DFT results

When CdCu2SiS4 in Pmn21 is calculated with PBEsol (remark: without LO-TO splitting), the ω$_{max}$(Γ) is 512 cm^-1. We ran rev-vdW-DF2 on tetragonal Hf$_{5}$In in #123 (remark: doubtful: it includes the strain energy of another functional's geometry) and found that its heat of formation is 0.01 eV per atom. We ran LDA on CuCo2Al3 in P4/mmm (on the lattice of AgCo2Al3) and found that its theoretical bandgap energy is 0.00 eV. In the lab, TiFe2Sn (Fm-3m) shows a volume of 14.01 Å³/atom (diffraction). We ran PET-OMat-S (machine-learned potential) on Heusler TiFe$_{2}$Sn in #225 and found that its average volume per atom is 13.8 A^3/atom. We ran r²SCAN-L on trigonal AlB$_{5}$N$_{6}$ in #156 (pressure: 2.5 GPa) and found that its average volume per atom is 6.6 A^3/atom. We ran MACE-MPA-0 (machine-learned potential) on orthorhombic Sc$_{2}$Pt$_{4}$ZnCd in #65 and found that its polycrystalline shear wave velocity is 2.104 km/s and its θ$_{D}$^el is 274.6 K. When CsOsF6 in R-3 (+3% uniaxial strain along [1-100], other dimensions held) is calculated with r²SCAN+D3(BJ)-ATM, the net spin moment is 0.38 μB per atom. When MgCoGe in P4/nmm (+1.5% biaxial strain in the (001) plane, other dimensions held) is calculated with rev-vdW-DF2, the density of electronic states g(E) within roughly 0.2 eV on either side of the Fermi level is 0.713 states/eV per atom, the energy relative to the unstrained structure is 4.758 meV/atom and the average of the two in-plane principal stresses (tension taken as positive) is 3.040 GPa. We ran SevenNet-0+D3(BJ) (machine-learned potential) on cubic Li$_{6}$PO$_{5}$I in #216 and found that its G$_{H}$ is 31.32 GPa, its modulus of elasticity (Hill average) is 80.46 GPa, its single-crystal elastic constant C11 is 105.1 GPa, its single-crystal elastic constant C12 is 40.71 GPa, its single-crystal elastic constant C44 is 30.75 GPa and its Poisson's ratio (Hill) is 0.284. When HfPtNiZn in F-43m (-1% biaxial strain in the (111) plane) is calculated with r2SCAN, the lattice parameter a is 6.207 Å, the crystallographic density D$_{x}$ is 13.83 g/cm³, the mean distance to the closest neighbouring atom is 2.666 Å, the shortest Ni–neighbor distance in the first coordination shell is 2.654 Å, the longest Ni–X distance (X = first-shell neighbor) is 2.789 Å and the out-of-plane strain normal to (111) is 1.250 %. When orthorhombic LaAg$_{4}$In in #65 is calculated with WC, the density of electronic states g(E) within roughly 0.2 eV on either side of the Fermi level is 0.499 states/eV per atom. When HfSeH2 in R3m is calculated with HISS, the average volume per atom is 11.9 A^3/atom.